With PBEsol, we obtain for Fe1 Mn1 Ni6 (P4/mmm) a lattice constant a of 3.505 Å, a lattice constant c of 7.016 Å, a density of 8.917 g/cm³ and a mean distance to the nearest neighbour of 2.466 Å.
Calculations on C16 Zr₂Ni (I4/mcm) with PBE yield a lattice constant a of 6.503 Å, a lattice constant c of 5.235 Å, a density of 7.235 g/cm³, a mean distance to the nearest neighbour of 2.715 Å, a shortest distance from Zr to its first shell of neighbours of 2.763 Å and a longest distance from Zr to its first shell of neighbours of 3.442 Å. In the lab, it shows a = 6.487, c = 5.266 Å (diffraction) and a density of 7.234 g/cm³ (single crystal, 293 K).
With r2SCAN, we obtain for Mo1 Si8 Ti4 W3 (Pm) (biaxial ε_∥ = +1.6%, (010) plane) a lattice constant a of 6.142 Å, a lattice constant b of 3.848 Å, a lattice constant c of 9.832 Å, a density of 7.599 g/cm³, a mean distance to the nearest neighbour of 2.499 Å and a shortest distance from W to its first shell of neighbours of 2.512 Å.
Calculations on Ag1 Cu1 Hf4 (C2/m) with PBEsol yield a lattice constant a of 11.76 Å, a lattice constant b of 3.163 Å, a lattice constant c of 6.350 Å, a density of 12.92 g/cm³, a mean distance to the nearest neighbour of 2.864 Å and a β of the conventional cell of 105.5 °.
With PBE, we obtain for C2 Hf1 Ta1 (R3̄m) (biaxial ε_∥ = -1.5%, (0001) plane) a lattice constant a of 3.175 Å, a lattice constant c of 31.87 Å, a density of 13.73 g/cm³, a mean distance to the nearest neighbour of 2.251 Å, a shortest distance from Hf to its first shell of neighbours of 2.278 Å and a longest distance from Hf to its first shell of neighbours of 2.303 Å. Measurements on unstrained Ta0.5Hf0.5C (alloy, rock salt, Fm-3m) find a density of 13.6 g/cm³ (X-ray diffraction).
With PBE+D3(BJ), we obtain for Mo1 Re1 S1 Se3 (P3m1) (under 4 GPa pressure) a lattice constant a of 3.186 Å, a lattice constant c of 12.10 Å, a density of 8.599 g/cm³, a mean distance to the nearest neighbour of 2.467 Å, a shortest distance from Re to its first shell of neighbours of 2.362 Å and a longest distance from Re to its first shell of neighbours of 2.558 Å.
Calculations on O8 Ti1 V3 (Cmmm) with PBE yield a lattice constant a of 6.494 Å, a lattice constant b of 6.527 Å, a lattice constant c of 5.758 Å, a density of 4.473 g/cm³ and a mean distance to the nearest neighbour of 1.923 Å.
Calculations on cubic potassium tantalate with PBE yield a lattice constant a of 4.029 Å, a density of 6.808 g/cm³, a mean distance to the nearest neighbour of 2.181 Å, a shortest distance from O to its first shell of neighbours of 2.014 Å and a longest distance from O to its first shell of neighbours of 2.014 Å. Measurements on it find a = 3.989 Å (perovskite, cubic or pseudocubic cell) and a density of 7.012 g/cm³ (cubic perovskite).
With PBE, we obtain for Zr2SnPtS8 (C2/m) (C2/m order with 67% unlike pairs) a lattice constant a of 12.28 Å, a lattice constant b of 7.374 Å, a lattice constant c of 7.342 Å, a density of 4.479 g/cm³ and a mean distance to the nearest neighbour of 2.483 Å.
With PBE+D3(BJ), we obtain for hexagonal cadmium sulfide a lattice constant a of 4.149 Å, a lattice constant c of 6.758 Å, a density of 4.763 g/cm³, a mean distance to the nearest neighbour of 2.537 Å and a shortest distance from Cd to another atom of 2.537 Å. As measured, CdS (P63mc) has a = 4.16, c = 6.756 Å (wurtzite) and a density of 4.82 g/cm³ (greenockite, hexagonal).
With PBEsol, we obtain for B1 Fe1 Ni1 (Ima2) (biaxial ε_∥ = +2.4%, (001) plane) a lattice constant a of 4.287 Å, a lattice constant b of 5.109 Å, a lattice constant c of 4.852 Å, a density of 7.835 g/cm³, a mean distance to the nearest neighbour of 2.121 Å and a shortest distance from Fe to its first shell of neighbours of 2.133 Å.
Calculations on IrCoAl2 (P4/mmm) with PBEsol yield a lattice constant a of 2.922 Å, a lattice constant c of 5.792 Å, a density of 10.25 g/cm³, a mean distance to the nearest neighbour of 2.499 Å, a shortest distance from Co to its first shell of neighbours of 2.473 Å and a longest distance from Co to its first shell of neighbours of 2.473 Å.
With PBEsol, we obtain for Cu1 Fe5 Se6 (P3̄m1) (uniaxial strain ∥ [112̄0]: -2%) a lattice constant a of 3.723 Å, a lattice constant c of 15.17 Å, a density of 7.623 g/cm³, a mean distance to the nearest neighbour of 2.427 Å, a shortest distance from Cu to its first shell of neighbours of 2.548 Å and a longest distance from Cu to its first shell of neighbours of 2.674 Å.
Calculations on As2 Ge1 K2 (Ibam) (biaxial ε_∥ = +3%, (001) plane) with PBEsol yield a lattice constant a of 7.151 Å, a lattice constant b of 13.67 Å, a lattice constant c of 6.504 Å, a density of 3.141 g/cm³, a mean distance to the nearest neighbour of 2.862 Å and a shortest distance from K to its first shell of neighbours of 3.451 Å. In experiments on As2 Ge1 K2 (Ibam), a = 7.028, b = 13.292, c = 6.548 Å (diffraction, on the paper's own axes).
Calculations on NbWS2Se2 (P-6m2) with PBE+D3(BJ) yield a lattice constant a of 3.275 Å, a lattice constant c of 12.41 Å, a density of 7.182 g/cm³ and a mean distance to the nearest neighbour of 2.501 Å.
With PBE, we obtain for As1 Mn4 Sb3 (P6̄m2) a lattice constant a of 3.983 Å, a lattice constant c of 11.18 Å, a density of 7.134 g/cm³ and a mean distance to the nearest neighbour of 2.671 Å.